Compound; Space group; System; Functional; Average volume per atom [Å3/atom]; expt.
GaSr2P2O8F2; P2_1/c; -0.75% (001) biaxial strain; PET-OMAD-S+D3(BJ) (machine-learned potential); 12; -
C7H8N4S; P21; -2% biaxial strain in the (001) plane; HSE06+D3; 10; unstrained C7H8N4S (P21): volume 10.49 Å³/atom (296 K, diffraction)
PdFeHf2P2; P-4m2; -; hybrid DFT (HSE06); 16; -
SnHgAs2; Pmm2; -; SevenNet-0 (machine-learned potential); 30; -
SOCl2; P2_1/c; at 4 GPa; rev-vdW-DF2; 19; -
Ti2CaBaO6; Amm2; -; DFT (r2SCAN); 12; -
anti-CdI2-type Ti2O; P-3m1; -; DFT-PBEsol; 12; -
Ga3MgSr2; Cm; -; DFT (r2SCAN); 25; -
ScYSe; P4/nmm; +0.8% (001) biaxial strain; DFT-PBEsol; 21; -
Al4Hf2Y; I4/mmm; +0.8% (001) biaxial strain; MACE-MPA-0 (machine-learned potential); 20; -
In2MgSe4; I-4; -; LAK; 30; -
Al6Cu2AgPt; P3m1; -; TM; 16; -
Sn2LaTaO6; R-3; -; AM05; 15; -
Cu3PSe4; I-42m; -; hybrid DFT (HSE06); 21; Cu3PSe4 (Pmn21): volume 20.45 Å³/atom (diffraction)
Pb5SrSe6; C2/m; -; DFT-PBEsol; 29; -
LaAuSbBi; Pmm2; -3% uniaxial strain along [001]; DFT-PBEsol; 26; -
K6O2ClBr; Cmmm; -; DFT-PBEsol; 27; -
In6S2Te7; C2/m; -; DFT (r2SCAN); 31; -
WNb11; Immm; -; DFT (r2SCAN); 18; -
Al2Cu4Ni; R-3m; uniaxial strain ∥ [11-20]: +2.4%; SevenNet-l3i5 (machine-learned potential); 13; -
UCs2O4; Cmmm; uniaxial strain ∥ [100]: +2%; SG4; 27; -
Ga5FeRu4; P4/mmm; -; PET-OMat-S (machine-learned potential); 14; -
NaAlSiO4; I-4; -; SevenNet-0+D3(BJ) (machine-learned potential); 13; NaAlSiO4 (P32): volume 13.44 Å³/atom (300 K, diffraction)
CuNiZrSi2; I-4m2; -; DFT (r2SCAN); 14; -